First-principles data

| Compound | Symmetry | expt. | Theory | Result |
|---|---|---|---|---|
| LiCuIn2Se4 | I-4 | LiCuIn2Se4 (alloy, I-42d): band gap 1.5 eV | DFT-HSE06 | theoretical minimum direct energy gap 1.53 eV |
| LuO(OH) | P21/m | - | r2SCANh | theoretical minimum direct energy gap 5.37 eV; calculated density 8.37 g/cm³; energy above the convex hull of competing phases -19 meV per atom |